Simulation summary

crystal, space group, case, theory, polycrystalline transverse sound velocity [km/s], Debye temperature derived from elastic moduli [K], experiment
MgCo2O4, Fd-3m, started as I41/amd, GGA-PBE, 3.801, 594.8, -
orthorhombic Al3AsSb2, #44, -, r²SCAN, 2.972, 327.0, -
HfZrO4, Cmmm, -, r²SCAN+D3(BJ)-ATM, 3.767, 537.5, -
cubic Si, #206, -, LDA, 5.039, 636.8, "Debye temperature 517 K (polycrystal, calorimetric, low-temperature heat capacity); Si (Fd-3m): transverse speed of sound 5.5 km/s"